DFT results

HSE06 run on tetragonal SrTiO3 [I4/mcm], N substituting for O (6-fold site), 16.7% N finished: theoretical widest gap near the Fermi level = 0.855 eV, theoretical gap between filled and empty levels = 0.000 eV, net spin moment of the cell = 1 μB, largest spin moment on one atom = 0.599 μB [experiment: undoped SrTiO3 (perovskite, I4/mcm): band gap = 3.26 eV (single crystal, 3 K, optical absorption)]
SevenNet-l3i5 (machine-learned potential) run on orthorhombic RuSnPb [Ima2] finished: formation energy = 0.0 eV per atom
r²SCAN run on hexagonal TiIrPt [P6₃/mmc], (101̄0)-oriented surface, 11.3 Å film finished: density of states within about 0.2 eV of the Fermi level = 0.558 states/eV per atom
HSEsol run on Ir₂CoGe₄, thin film exposing the (110) face, about 10 Å thick (on the ordered crystal's own axes), with Si for the outermost Ge finished: density of states within about 0.2 eV of the Fermi level = 0.384 states/eV per atom
PET-OMat-S (machine-learned potential) run on rhombohedral MoPd₄ [R3̄m], v_Mo (q = 0), 35-atom cell, Pd-rich finished: formation energy = 1.3 eV
r²SCAN run on orthorhombic LaPd₂SbP [Cmme] finished: lattice constant a = 6.386 Å, lattice constant b = 6.397 Å, lattice constant c = 10.05 Å
HISS+SOC run on Sc₃In₂Se₆, thin film exposing the (010) face, about 12 Å thick (on the ordered crystal's own axes) finished: density of states within about 0.2 eV of the Fermi level = 0.173 states/eV per atom
HSE06 run on trigonal Mn₂Rh₃Ge [P3̄m1], (112̄0)-oriented surface, 4.2 Å film finished: theoretical band gap = 0.0 eV
PBEsol run on tetragonal Ti₄CrGa₃ [I4/mmm], (100)-oriented surface, 4.3 Å film finished: surface energy = 1.8 J/m²
PBEsol run on tetragonal Ti₅Rh₄Pd [P4/mmm], Sc_Ti (site 1 of 3), 1 in 20 finished: density of states within about 0.4 eV of the Fermi level = 1.127 states/eV per atom
MS0 run on Rh4Zn3Sb [I4/mmm] (remark: doubtful: it includes the strain energy of another functional's geometry) finished: formation energy = -0.5 eV per atom
HSE06 run on Fr5Br2I3 [C2/m] finished: formation energy = -1.8 eV per atom
SevenNet-0 (machine-learned potential) run on orthorhombic Be₂FeRuSi₂ [Amm2] finished: volume = 11 Å³ per atom
LDA run on MoVSe4 [Pm], sheet, 2 layers finished: density of states within about 0.2 eV of the Fermi level = 0.666 states/eV per atom
r²SCAN run on tetragonal Ta₂Ge [I4/mcm], (101)-oriented surface, 10.0 Å film finished: work function = 4.0 eV
BLYP run on monoclinic ordered Mg₀.₅Cd₀.₅Te [Cm], (010)-oriented surface, 11.4 Å film finished: ionization potential = 5.1 eV
r²SCAN run on hexagonal Mg₃Y₃Pt₂Al [P6̄2m] finished: formation energy = -0.7 eV per atom
PBEsol run on tetragonal Mg₂RuPt₉ [P4/mmm], Co_Ru, 1 in 4 (remark: doubtful) finished: substitution energy = -0.6 eV
r²SCAN run on tetragonal ZrTa₃Nb₄ [P4/mmm], Ti_Zr, 1 in 4 finished: lattice constant a = 4.698 Å, lattice constant c = 6.664 Å, mean distance from the doped site to its 8 nearest neighbours = 2.865 Å, change in volume per atom = -0.876 %
r²SCAN run on tetragonal Ba₂CuGa₃Ge₄ [P4̄m2], La_Ba, 10% La (remark: doubtful) finished: density of states within about 0.4 eV of the Fermi level = 0.260 states/eV per atom
r²SCAN+rVV10 run on KNaPb2Br6 [R3], neutral Pb vacancy (site 2 of 2), 30-atom cell finished: net spin moment of the cell = 0.000 μB, largest spin moment on one atom = 0.000 μB
PBEsol run on Co4AgAl5 [P4/mmm], (110) surface, 4.0 Å film finished: work function = 4.8 eV
PBEsol run on orthorhombic Zr₂Ir₂SiGe [Pmn2₁] finished: longitudinal speed of sound in a polycrystal = 5.572 km/s, transverse speed of sound in a polycrystal = 3.080 km/s, elastic Debye temperature = 404.4 K
HSE06 run on rhombohedral YRhAl₄Ge₂ [R3̄m], (112̄0)-oriented surface, 6.1 Å film (remark: doubtful: it includes the strain energy of another functional's geometry) finished: surface energy = 1.4 J/m²